First-principles data

compound, symmetry, system, theory, remark, result, experiment
gray antimony (Sb), -, external pressure of 0.5 GPa, PBEsol, -, a-axis lattice constant 4.314 Å; c lattice constant 10.97 Å; calculated density 6.862 g/cm³; mean nearest-neighbour (NN) spacing 2.930 Å; minimum first-shell coordination distance d_min of Sb 2.930 Å; d_max from Sb to its first coordination shell 3.267 Å, "Sb (grey, R-3m) at ambient pressure: density = 6.68 g/cm³ (293 K); Sb (trigonal, R-3m) at ambient pressure: a = 4.31 Å"
zinc-blende aluminum arsenide, -, biaxially strained by -1% in the (111) plane, MS2, -, cell volume per atom 22.6 A^3/atom, unstrained AlAs (F-43m): volume = 22.67 Å³/atom (diffraction)
rock-salt titanium nitride, -, -, PBEsol, -, a-axis lattice constant 4.207 Å; calculated density 5.521 g/cm³; mean nearest-neighbour (NN) spacing 2.103 Å; average distance from Ti to its 6 nearest neighbors 2.103 Å, "a = 4.24 Å (cubic, 298 K), density = 5.4 g/cm³ (cubic (fcc))"
hcp Zn, P63/mmc, -, LDA, -, cell volume per atom 13.8 A^3/atom, volume = 15.21 Å³/atom (diffraction)
rock-salt sodium bromide, -, external pressure of 2 GPa, PBE+D4, -, electron effective mass 0.31 m_0, -
CaAlSiH, P3m1, in the SrAlSiH lattice, rev-vdW-DF2, -, harmonic mean of the directional hole effective masses 0.442 m_0, -
InAlP2, P3m1, biaxially strained by -4.5% in the (0001) plane, SCAN, -, electron effective mass 0.36 m_0, -
AlB2-type tantalum diboride, -, "(11-20) biaxial strain, ε∥ = -3%, ε⊥ = 0", WC, -, electronic DOS in a window of about ±0.2 eV centered on the Fermi energy 0.291 states/eV per atom; mean Fermi velocity ⟨vF⟩ 9.484 10⁵ m/s, -
lead telluride, Fm-3m, in the BaTe lattice, PET-OMAD-S (machine-learned potential), -, bulk modulus K 14 GPa, "unstrained PbTe (NaCl-type, Fm-3m): bulk modulus = 38.9 GPa (298 K, X-ray diffraction)"
alpha-gallium nitride, -, biaxially strained by -1% in the (0001) plane, PBE, -, strain energy 3.439 meV atom⁻¹; mean in-plane stress σ∥ (positive = tensile) -4.199 GPa, -
chalcopyrite lithium gallium telluride, -, external pressure of 1 GPa, PBEsol, -, relative change in volume ΔV/V0 -3.107 %, -
zinc-blende gallium arsenide, F-43m, uniaxially strained by +1.5% along [001], PBE0, -, computed minimum vertical band gap 1.839 eV, unstrained GaAs (F-43m): band gap = 1.4 eV (300 K)
barium monogermanide, Cmcm, -, r2SCAN, doubtful, mean Fermi velocity ⟨vF⟩ 3.166 10⁵ m/s, -
Ag2H, P-3m1, -, r2SCAN, -, "electronic DOS in a window of about ±0.2 eV centered on the Fermi energy 0.121 states/eV per atom; Drude plasma energy ħω_p averaged over directions 6.344 eV; ħω_p,ab 5.863 eV; free-carrier plasma energy in the c direction 7.211 eV; ⟨ρλ⟩ (orientational average) 15.98 10⁻¹⁶ Ω m²; in-plane ρλ product 18.37 10⁻¹⁶ Ω m²", -
SrMg2N2, P-3m1, biaxially strained by -0.8% in the (0001) plane, PBEsol, -, elastic constant C13 56.13 GPa; elastic constant C33 189.2 GPa; elastic constant C44 85.48 GPa; strain energy 1.312 meV atom⁻¹; mean in-plane stress σ∥ (positive = tensile) -1.796 GPa; Poisson's ratio νH in the Hill approximation 0.209, -
lutetium nitride, Fm-3m, -, WC+SOC, -, electronic DOS in a window of about ±0.2 eV centered on the Fermi energy 0.046 states/eV per atom, -
Li4Zn4PN3, P-43m, -, PBEsol, -, calculated density 4.576 g/cm³; mean nearest-neighbour (NN) spacing 2.180 Å; a-axis lattice constant 5.085 Å; average distance from P to its 8 nearest neighbors 2.304 Å; average distance from N to its 8 nearest neighbors 2.170 Å, -
rock-salt zirconium carbide, -, biaxially strained by +0.75% in the (001) plane, PBEsol, -, phonon contribution to the basal-plane electrical resistivity at 300 K 17.37 uOhm cm; phonon contribution to the c-axis resistivity at 300 K 16.63 uOhm cm; electron-phonon coupling strength λ 0.178; electronic MFP λe (T = 300 K) 20.83 nm, "unstrained ZrC (cubic (A1), Fm-3m): resistivity = 42 μΩ cm; unstrained ZrC (cubic, Fm-3m): resistivity = 70 μΩ cm"
indium nitride, F-43m, -, PET-OMAD-S (machine-learned potential), -, polycrystalline shear modulus in the Voigt-Reuss-Hill approximation 51.63 GPa; Hill Young's modulus EH 136.8 GPa; elastic constant C11 169.7 GPa; elastic constant C12 110.9 GPa; elastic constant C44 75.22 GPa; maximum zone-centre phonon frequency ω_max of the modelled cell 556.7 1/cm, -
Au, Fm-3m, -, PBEsol, -, electronic DOS in a window of about ±0.2 eV centered on the Fermi energy 0.284 states/eV per atom; mean Fermi velocity ⟨vF⟩ 13.39 10⁵ m/s; polycrystalline shear modulus in the Voigt-Reuss-Hill approximation 24.31 GPa; Hill Young's modulus EH 69.73 GPa; elastic constant C11 194.6 GPa; elastic constant C12 167.4 GPa, "shear modulus = 27.5 GPa, Young's modulus = 78 GPa (isotropic), C11 = 186 GPa (fcc), C12 = 157 GPa (fcc)"
TaMo2N3, P-62m, -, MACE-MPA-0 (machine-learned potential), -, polycrystalline shear modulus in the Voigt-Reuss-Hill approximation 170.3 GPa; Hill Young's modulus EH 448.1 GPa; elastic constant C11 607.8 GPa; elastic constant C12 289.5 GPa; elastic constant C13 258.0 GPa; elastic constant C33 843.1 GPa, -
potassium tantalate, Pm-3m, uniaxially strained by -4.5% along [001], PET-OMAD-S (machine-learned potential), -, cell volume per atom 12.3 A^3/atom, "unstrained KTaO3 (Pm-3m): volume = 12.69 Å³/atom (298 K, diffraction)"
MgGeN2, P3m1, -, AM05, doubtful: the gap is so narrow that the bands may be crossed or inverted, computed band gap 0.04 eV, "MgGeN2 (Pna21): band gap = 4.28 eV (film, optical transmittance)"
Zn2TeS, P-4m2, -, r2SCAN, -, computed band gap 1.44 eV, ZnS0.5Te0.5 (alloy): band gap = 2.36 eV